1. MnP-type NiSi (Pnma): r2SCAN meta-GGA elastic Debye temperature 564.1 K; vs lab value: Debye temperature 497 K (single crystal, calorimetric, T^3 term of the low-temperature specific heat)
2. copper silver zinc oxide (Cu5AgZnO8) (Immm): MACE-MPA-0 (machine-learned potential) elastic Debye temperature 317.8 K
3. ordered K0.5Rb0.5AgO2 (Amm2): r2SCAN meta-GGA elastic Debye temperature 229.1 K
4. La-Ru-Cu compound La4RuCu3 (Pmm2): DFT (PBEsol) elastic Debye temperature 164.7 K
5. Zr2TiV6Mn3 (Immm): MACE-MPA-0 (machine-learned potential) elastic Debye temperature 337.8 K
6. ordered In0.2Ga0.2Al0.6Sb (Imm2): PET-OMat-S (machine-learned potential) elastic Debye temperature 244.7 K
7. Ca2SiTe2Se2 (Cmmm): r2SCAN meta-GGA elastic Debye temperature 243.9 K
8. Ta-Pd-Zn compound TaPd2Zn (P4/mmm): DFT (PBEsol) elastic Debye temperature 340.1 K
9. ordered AlP0.8Sb0.2 (Cm): PET-OMat-S (machine-learned potential) elastic Debye temperature 446.6 K
10. ordered AlAs0.5Sb0.5 (Pmc21): PET-MAD-S 1.6 (machine-learned potential) elastic Debye temperature 320.7 K
11. La4As3N (Pm-3m): DFT (PBEsol) elastic Debye temperature 300.3 K
12. ordered ZnTe0.5Se0.5 (Pmc21): Stillinger-Weber (force field) elastic Debye temperature 272.4 K